Ti₅Si [R32, No. 155] was studied in DFT-HSE06, where its cell volume per atom equals 16.1 Å3/atom.
Within DFT-PBEsol, AlPdAu₆ [I4/mmm, No. 139] is found to have a cell volume per atom of 16.3 Å3/atom.
In2GaAlAs4 [P3m1] was studied in PET-OMAD-S (machine-learned potential), where its cell volume per atom equals 25.5 Å3/atom.
Ca₃STe₂ [I4/mmm, No. 139] was studied in DFT-r2SCAN, where its cell volume per atom equals 29.6 Å3/atom.
In the lab, unstrained VNi2 (Immm) shows a volume of 11.57 Å³/atom (diffraction). Within DFT-HSE06, Pt2Mo-type VNi₂ (+1% strain applied along the [001] axis) is found to have a cell volume per atom of 11.0 Å3/atom.
SrCd₂TeO₆ [R3̄, No. 148] was studied in DFT-HSE06, where its cell volume per atom equals 13.9 Å3/atom.
TaNb2Sb3 [Imm2] (at 3 GPa) was studied in MACE-MPA-0 (machine-learned potential), where its cell volume per atom equals 21.1 Å3/atom.
Within DFT-r2SCAN, BaAu2Sn [R-3m] is found to have a cell volume per atom of 27.9 Å3/atom.
ordered Cd₀.₅Zn₀.₅S [I4̄2d, No. 122] was studied in DFT-r2SCAN, where its cell volume per atom equals 22.3 Å3/atom.
Within DFT-PBEsol, Hf₃MoC₄ [Pm3̄m, No. 221] is found to have a cell volume per atom of 11.6 Å3/atom.
Within DFT (LDA), NbMo₂ [Cmme, No. 67] is found to have a cell volume per atom of 15.8 Å3/atom.
Within DFT-r2SCAN, TiRhNi₂ [I4/mmm, No. 139] (P = 4.5 GPa) is found to have a cell volume per atom of 12.2 Å3/atom.
In the lab, unstrained PdCu4 (P42/m) shows a volume of 12.44 Å³/atom (diffraction). PdCu₄ [I4/m, No. 87] (+0.75% strain applied along the [001] axis) was studied in MACE-MPA-0 (machine-learned potential), where its cell volume per atom equals 12.8 Å3/atom.
La₃FeSb [P4mm, No. 99] was studied in DFT-r2SCAN, where its cell volume per atom equals 28.8 Å3/atom.
Within DFT-PBEsol, ordered CdS₀.₈₇₅Se₀.₁₂₅ [P3m1, No. 156] is found to have a cell volume per atom of 25.1 Å3/atom.
Within PET-OMat-S (machine-learned potential), Cs₃Cu₃As₂ [R3̄m, No. 166] is found to have a cell volume per atom of 31.2 Å3/atom.